Computed values

| formula | symmetry | system | method | calculated smallest direct gap [eV] | lab value |
|---|---|---|---|---|---|
| hexagonal ordered W0.5Mo0.5S2 | #187 | - | rSCAN | 1.653 | W0.5Mo0.5S2 (alloy, P63/mmc): smallest direct gap 1.85 eV (photoluminescence) |
| rhombohedral ordered In0.75Al0.25P0.5As0.5 | #160 | - | TPSS | 0.472 | - |
| TiSiO4 | C2 | +0.5% biaxial strain in the (100) plane | PBE | 3.501 | - |
| monoclinic TaNbO5 | #6 | - | LDA | 2.353 | - |